First-principles data

Task: estimate the SevenNet-l3i5 (machine-learned potential) result for Ca3WO6 in P21/c (+1.6% biaxial strain in the (001) plane, other dimensions held).
Answer: total energy per atom referenced to zero strain 6.012 meV atom⁻¹ and mean biaxial stress (tension positive) 4.316 GPa

Task: estimate the MACE-MPA-0 (machine-learned potential) result for CaLaNi2O6 in Fm-3m.
Answer: isotropic shear modulus μ (Hill approximation) 69.94 GPa, E_Hill 178.5 GPa, single-crystal elastic constant C11 221.2 GPa, single-crystal elastic constant C12 88.75 GPa, single-crystal elastic constant C44 72.54 GPa and Poisson's ratio (Voigt–Reuss–Hill average) 0.276

Q: What does r²SCAN give for AlGa2PSb2 in P3m1, no. 156 (+1.5% biaxial strain parallel to (0001))?
A: The cell length a is 4.256 angstrom, the c lattice constant is 10.24 angstrom, the mass per unit volume is 4.559 g/cm3, the avg. NN distance rNN is 2.527 angstrom, the distance from antimony to the closest atom in its first coordination shell is 2.629 angstrom and the longest Sb bond length in the first coordination shell is 2.667 angstrom.

Experiment gives unstrained SnSb (Fm-3m) a volume of 28.79 Å³/atom (diffraction).
Q: What does PBE+D3(BJ) give for rock-salt SnSb (+0.8% biaxial strain parallel to (001))?
A: The cell volume per atom is 29.3 Å3/atom.